Calculations on Ga₅Al₂Sb₇ (Imm2) with DFT-r2SCAN yield a unit cell dimension a of 4.352 Å, a length of lattice vector b of 30.41 Å and a c of 6.141 Å. Calculations on epsilon-TiH₂ (I4/mmm) with DFT-PBEsol yield a unit cell dimension a of 3.177 Å, a c of 4.135 Å, a ρ_calc of 3.968 g cm⁻³, a nearest-neighbor distance averaged over all atoms of 1.895 Å and a smallest interatomic separation of 1.895 Å. Experiment gives it a = 3.193, c = 4.267 Å (diffraction) and a density of 3.9 g/cm³ (tetragonal). With DFT-PBE, we obtain for Ca₂SeTe (R3̄m) a unit cell dimension a of 4.364 Å and a c of 21.48 Å. With DFT-PBE, we obtain for the Sb_S defect in HgS (P3₂21) (1 in 12) a unit cell dimension a of 4.534 Å, a c of 9.780 Å, a mean distance between the dopant and its 2 nearest neighbours of 2.687 Å and a ΔV_atom/V_atom of 2.211 %. Calculations on the N_O defect (next to 1 Ru and 2 Ti) in TiRuO₄ (P4̄2₁m) (12.5% N) with DFT-r2SCAN yield a unit cell dimension a of 4.645 Å, a c of 5.966 Å, a mean distance between the dopant and its 3 nearest neighbours of 2.064 Å and a ΔV_atom/V_atom of 2.375 %. With DFT-PBE, we obtain for the N_O defect (site 3 of 4) in MgZnW₂O₈ (P2) (1 in 16) a unit cell dimension a of 4.741 Å, a length of lattice vector b of 5.801 Å, a c of 5.006 Å, an average nearest-neighbor distance at the doped site of 1.868 Å and a ΔV_atom/V_atom of 0.894 %. With DFT-r2SCAN, we obtain for the O_N defect (next to 1 In and 5 Sc) in Sc₃InN₄ (P4/mmm) (1 in 16) a unit cell dimension a of 3.203 Å, a c of 9.118 Å, a mean distance between the dopant and its 6 nearest neighbours of 2.314 Å and a ΔV_atom/V_atom of -0.193 %. Calculations on TiNiSi₂ (P4/mmm) with DFT-PBEsol yield a unit cell dimension a of 3.771 Å and a c of 3.497 Å.